DFT results

AgTaS<sub>3</sub> (R3c)
functional: PBEsol
heat of formation: -0.58 eV/atom

Zr<sub>4</sub>Nb<sub>2</sub>C<sub>3</sub>N<sub>3</sub> (P3m1)
functional: PET-OMat-S (machine-learned potential)
volume: 12.1 A^3/atom

ZrMoSe<sub>4</sub> (P-6m2)
functional: LDA
volume: 21.2 A^3/atom

Li<sub>6</sub>LaYSb<sub>4</sub> (P2/m)
functional: PBE
volume: 22.3 A^3/atom

tetragonal WSi2 (I4/mmm)
functional: PET-OMAD-S (machine-learned potential)
volume: 13.4 A^3/atom
observed: volume = 13.48 Å³/atom (diffraction)

La<sub>2</sub>FeAlO<sub>6</sub> (R-3), -1.5% [0001] uniaxial strain
functional: PBEsol
a: 5.513 Å
lattice parameter c: 12.80 Å
mass per unit volume: 6.752 g/cm3
average nearest-neighbor distance: 2.009 Å
minimum first-shell coordination distance d<sub>min</sub> of O: 1.894 Å
longest O–neighbour distance in the first coordination sphere: 1.998 Å

ScIrSi3 (I4mm)
functional: PBE
incompressibility: 130 GPa

TaSbV<sub>2</sub>O<sub>10</sub> (P4), (001)-plane biaxial strain: -0.8%
functional: PET-OMat-S+D3(BJ) (machine-learned potential)
strain energy: 0.727 meV/atom
⟨σ<sub>∥</sub>⟩ (tension positive): -1.169 GPa

LiCoAl<sub>2</sub> (Fm-3m)
functional: PBE
calculated E<sub>gap</sub>: 0.00 eV

SiC<sub>7</sub> (P-43m), (001)-plane biaxial strain: +0.8%
functional: MEAM (force field)
volume: 6.0 A^3/atom

Hf<sub>3</sub>Nb<sub>2</sub>CN<sub>4</sub> (R-3m)
functional: PET-OMAD-S (machine-learned potential)
c<sub>44</sub>: 186.9 GPa
Hill-averaged Poisson ratio: 0.256
longitudinal wave speed c<sub>L</sub> in a polycrystal: 6.271 km s⁻¹
aggregate shear-wave velocity V<sub>S</sub>: 3.591 km s⁻¹
Debye temperature Θ<sub>D</sub> from the average sound velocity: 531.1 K

ZrPI (P3m1)
functional: PET-MAD-S 1.6+D3(BJ) (machine-learned potential)
VRH shear modulus G: 21.35 GPa
VRH-averaged elastic modulus E: 52.33 GPa
c<sub>11</sub>: 98.03 GPa
c<sub>12</sub>: 23.58 GPa
c<sub>13</sub>: 7.82 GPa
c<sub>33</sub>: 41.51 GPa

δ-titanium dihydride
functional: PW91
remark: doubtful: the average over energy may be far from the value at the Fermi level itself, and can even change the other way
electronic DOS in a window of about ±0.2 eV centered on the Fermi energy: 0.583 states/eV per atom

InSb<sub>3</sub>SeTe<sub>5</sub> (Cm)
functional: LDA
volume: 30.1 A^3/atom

tetragonal Pb₂HfRuO₆ (P4/mmm, No. 123)
functional: AM05
calculated E<sub>gap</sub>: 0.00 eV

BaB3C5 (Amm2)
functional: PBEsol
mass per unit volume: 3.071 g/cm3
average nearest-neighbor distance: 1.637 Å
a: 5.223 Å
lattice parameter b: 5.044 Å
lattice parameter c: 9.433 Å
average of the 12 shortest interatomic distances from the Ba site: 3.026 Å

ZrMoN<sub>2</sub> (P-6m2)
functional: PBEsol
Debye temperature Θ<sub>D</sub> from the average sound velocity: 452.4 K

wurtzite CdO (P63mc), +2% biaxial strain in the (11-20) plane
functional: PET-OMat-S (machine-learned potential)
strain energy: 4.260 meV/atom
⟨σ<sub>∥</sub>⟩ (tension positive): 1.974 GPa

Li<sub>2</sub>SrTa<sub>2</sub>S<sub>7</sub> (I4/mmm)
functional: PBE
lowest zone-centre optic mode frequency (negative when imaginary): -116.8 cm⁻¹

Sc<sub>2</sub>GaAlN<sub>4</sub> (P4/mmm)
functional: PET-OMat-S+D3(BJ) (machine-learned potential)
remark: without LO-TO splitting
highest phonon wavenumber at q = 0 (without LO–TO splitting): 736 cm⁻¹

GaAlB<sub>2</sub>P<sub>4</sub> (Imm2)
functional: LDA
volume: 18.9 A^3/atom

Au<sub>3</sub>Cu<sub>3</sub>Sn<sub>2</sub> (Amm2)
functional: PET-OMat-S (machine-learned potential)
volume: 17.5 A^3/atom

CaGeBr5Cl, sheet
functional: HSE06@PBE
ionisation energy: 8.04 eV

YAlN<sub>2</sub> (I4<sub>1</sub>/amd)
functional: PBEsol
calculated lowest direct bandgap: 1.052 eV

GeSb (Fm-3m), +2% biaxial strain in the (001) plane
functional: r2SCAN
calculated E<sub>gap</sub>: 0.00 eV

InGaAlN<sub>3</sub> (P3m1)
functional: LDA
volume: 12.2 A^3/atom

InAlPAs (P3m1)
functional: PBEsol
a: 4.063 Å
lattice parameter c: 6.722 Å
mass per unit volume: 4.281 g/cm3
average nearest-neighbor distance: 2.472 Å

PbSrSn<sub>2</sub>Se<sub>6</sub> (Imm2)
functional: r2SCAN
volume: 28.4 A^3/atom

GeSiCSn (Pmm2)
functional: RPBE
electronic DOS in a window of about ±0.2 eV centered on the Fermi energy: 0.277 states/eV per atom
mean magnitude of the group velocity on the Fermi surface: 8.420 10⁵ m/s

Li<sub>6</sub>WO<sub>6</sub> (R-3)
functional: PBE
heat of formation: -2.12 eV/atom

Ta<sub>2</sub>NbCN<sub>2</sub> (Ima2)
functional: AM05
electronic DOS in a window of about ±0.4 eV centered on the Fermi energy: 0.233 states/eV per atom

InSbTe<sub>3</sub>, 2D form, with the lattice vectors of BiSbTe<sub>3</sub>
functional: HSE06
calculated lowest direct bandgap: 1.444 eV